Task: estimate the a learned potential, on a structure that the potential relaxed and DFT didn't result for the sodium zinc cobalt oxide NaZnCo₃O₅ (space group P2/m).
Answer: volume after relaxation with a machine-learning interatomic potential instead of DFT 9.53 Å3/atom, MLFF formation energy E_form of the MLFF-optimised structure without DFT re-optimisation -1.415 eV atom⁻¹ and MLIP energy above competing phases (MLIP-relaxed structure, no DFT relaxation) 82 meV/atom

Q: What does r2SCAN give for the francium aluminum oxide FrAl₃O₅ (space group C2/c) (temperature: 300)?
A: The maximum directional lattice thermal conductivity at room temperature from the Boltzmann transport equation with r2SCAN is 2.35 W/m-K, the average lattice thermal conductivity κ_L at room temperature without isotope scattering (Boltzmann transport equation, r2SCAN) is 1.63 W/m-K, the four-phonon scattering fraction for heat-carrying modes at room temperature from the Boltzmann transport equation with r2SCAN is 11 % and the phonon mean free path at 50% cumulative lattice thermal conductivity at room temperature (BTE, r2SCAN) is 3.1 nm.

Task: estimate the r2SCAN result for the platinum aluminum phosphide PtAlP (space group F-43m).
Answer: ρ 8.55 g/cc, energy relative to the most stable decomposition products 297 meV/atom, E_coh 4.85 eV atom⁻¹ and electronic DOS g(E_F) 0.22 per eV per atom

Q: What does r2SCAN give for KCa₄B₃O₉ (space group Ama2)?
A: The volume is 11.7 Å3/atom.
Measurements on it find a volume of 11.74 Å³/atom (295 K, diffraction).